| formula | space group | experiment | functional | result |
|---|---|---|---|---|
| Fe8Ga | R-3 | - | r²SCAN | incompressibility 166 GPa |
| L12 Pt3Al | - | Pt3Al (P4/mbm): formation enthalpy = -280 kJ/mol (quoted from the de Boer 1988 and Pretorius 1991 compilations) | r²SCAN | E_form -0.72 eV/atom |
| ordered Cd0.75Zn0.25 | P63/mmc | - | r2SCAN+rVV10 | incompressibility 58 GPa |
| AuMoN2 | P63/mmc | - | PBEsol | net spin moment 0.00 μB per atom |
| Mn3Os2Si | Immm | - | r²SCAN | largest atomic magnetic moment 3.59 Bohr magnetons; μ_0M 0.01 T; magnitude of the spin polarization at the Fermi level 45 %; min(E_non-FM) − E_FM -201 meV per magnetic atom |
| NaLa2NS2 | P-3m1 | - | r²SCAN | G 28 GPa; elastic modulus (E) 73 GPa |
| Li3Mg2FeO6 | C2/m | - | r2SCAN+U | V/N 8.8 Å³/atom |
| BaLaTiN3 | P21/c | - | r²SCAN | E_form -1.58 eV/atom |
| Cu3TaTe4 | Fmm2 | - | r2SCAN+rVV10 | E_form -0.22 eV/atom |
| CrHg8P15 | P3m1 | - | r²SCAN | G 14 GPa; elastic modulus (E) 35 GPa |
| Ce4AlSi3O16 | P-4m2 | - | r²SCAN | V/N 12.8 Å³/atom |
| CdBe3S4 | P21 | - | r2SCAN+rVV10 | V/N 16.5 Å³/atom |
| LiBeP | P4/nmm | - | r2SCAN+rVV10 | E_form -0.66 eV/atom |
| Ta2RuAu | P4/nmm | - | PBEsol | incompressibility 227 GPa |
| KCo20As6 | P-3m1 | - | r²SCAN | net spin moment 1.29 μB per atom |
| Ag2BeSiS4 | I-4 | - | r²SCAN | E_form -0.66 eV/atom |
| V8GeSi8As7 | P4mm | - | r²SCAN | D_calc 5.97 g/cm3; energy above the convex hull of competing phases 27 meV/atom; cohesion energy 4.54 eV/atom; DOS(E_F) 0.28 per eV per atom |
| NbAg2 | Cmme | - | r²SCAN | E_form 0.06 eV/atom |
| Al3SbTe6 | P-31c | - | r2SCAN+rVV10 | incompressibility 11 GPa |
| Li4CuGa2SbS8 | Pc | - | r2SCAN+rVV10 | G 21 GPa; elastic modulus (E) 55 GPa |
| SrRuSi | P4/nmm | - | HSE06 | calculated band gap E_g 0.00 eV |
| π-YBO3 | - | - | r2SCAN's harmonic phonons, and in part a learned potential's expansion of a structure that it relaxed and DFT didn't | zero-point correction to E_g calculated with r2SCAN phonons -726 meV; band gap renormalization at 300 K relative to the static lattice (r2SCAN phonons) -854 meV; band gap temperature coefficient near 300 K (r2SCAN phonons) -0.807 meV/K |
| Sr3P4O13 | P-1 | - | r²SCAN | net spin moment 0.00 μB per atom |
| LiSrBiMoO6 | P21 | - | derived from HSE06, and from the study of self-trapping (r2SCAN, with the carrier's self-interaction removed), with any spin-orbit correction | calculated bandgap with any SOC correction, minus the depth of the electron polaron level 1.90 eV |
| LiTaO2 | P63/mmc | - | HSEsol | calculated minimum direct band gap 2.73 eV; bandgap calculated with spin–orbit coupling (SOC) 2.49 eV; D_calc 9.86 g/cm3; energy above the convex hull of competing phases -66 meV/atom |
| ordered Sn0.25Ge0.625Si0.125 | I-4 | - | HSEsol | calculated band gap E_g 0.69 eV |
| LaScN2 | R-3m | - | r²SCAN | D_calc 5.95 g/cm3; energy above the convex hull of competing phases 197 meV/atom; cohesion energy 6.04 eV/atom |
| NiSnO3 | R-3 | - | r2SCAN+U+rVV10 | E_form -1.63 eV/atom |
| CsHf2V3O12 | P213 | - | r²SCAN | G 40 GPa; elastic modulus (E) 100 GPa |
| 2H-BaNiO3 | P63/mmc | - | r2SCAN+rVV10 | average surface energy of the equilibrium crystal shape 1.11 J/m^2; Wulff area fraction of the main facet family 66 %; Wulff shape flatness 1; equilibrium crystal shape (ECS) elongation 2.24; ECS sphericity 0.87; formation energy E_f of 5 nm NPs -1.901 eV/atom |
| Ag4Ru4O13 | F-43m | - | r²SCAN | incompressibility 142 GPa |
| Na3TaS4 | P-421c | - | r²SCAN | E_form -1.33 eV/atom |